Hf5ScN5 in C2/m was studied in DFT (r2SCAN), where its bulk elastic modulus equals 240 GPa. Within DFT (r2SCAN), AuRa in Pm-3m is found to have a bulk elastic modulus of 32 GPa. Within r²SCAN+U, CsCoMn2O6 in P63/mcm is found to have a bulk elastic modulus of 70 GPa. InGe2As in Pmm2 was studied in r²SCAN+rVV10, where its bulk elastic modulus equals 63 GPa. ordered Mg0.125Zn0.875Te in F-43m was studied in r²SCAN+rVV10, where its bulk elastic modulus equals 50 GPa. NiBeO2 in P4_2/mmc was studied in DFT (r2SCAN), where its bulk elastic modulus equals 221 GPa. NiB4O7 in Ama2 was studied in r²SCAN+U, where its bulk elastic modulus equals 216 GPa. SnGe4Te5 in Cm was studied in r²SCAN+rVV10, where its bulk elastic modulus equals 36 GPa. Within DFT (PBEsol), Fr2GeO3 in Cmce is found to have a bulk elastic modulus of 24 GPa. CrGa5Mn4Ag5Te15 in Cm was studied in DFT (r2SCAN), where its bulk elastic modulus equals 44 GPa. Within DFT (r2SCAN), Ga2Ni2CoGe in Cmcm is found to have a bulk elastic modulus of 157 GPa. zinc silicate in Pc was studied in DFT (r2SCAN), where its bulk elastic modulus equals 90 GPa. Within DFT (r2SCAN), ordered GaSe0.5S0.5 in R3m is found to have a bulk elastic modulus of 24 GPa. Within DFT (r2SCAN), GaPtSi in Cmce is found to have a bulk elastic modulus of 152 GPa. Hf5Cs10O2F30 in C2/m was studied in r²SCAN+rVV10, where its bulk elastic modulus equals 28 GPa. Ga4ZnAs4S in Cm was studied in DFT (r2SCAN), where its bulk elastic modulus equals 72 GPa. Ac2O3 in C2/m was studied in DFT (PBEsol), where its bulk elastic modulus equals 101 GPa. Within DFT (r2SCAN), Sc2ZnB6 in Cmmm is found to have a bulk elastic modulus of 185 GPa. Ca2AlVO6 in P21/c was studied in r²SCAN+U, where its bulk elastic modulus equals 198 GPa. Within DFT (PBEsol), MoTi4C5 in I4/m is found to have a bulk elastic modulus of 291 GPa. Ta4Ca3N8 in R-3m was studied in DFT (r2SCAN), where its bulk elastic modulus equals 191 GPa. Within DFT (r2SCAN), BeP2 in I41/a is found to have a bulk elastic modulus of 95 GPa. Cu3Zn2Ga in P4/mmm was studied in DFT (PBEsol), where its bulk elastic modulus equals 132 GPa. Within DFT (r2SCAN), PbMoO4 in I41/amd is found to have a bulk elastic modulus of 69 GPa. Experiment gives PbMoO4 (scheelite, I41/a) a bulk modulus of 64 GPa (single crystal, single-crystal x-ray diffraction up to 4 GPa).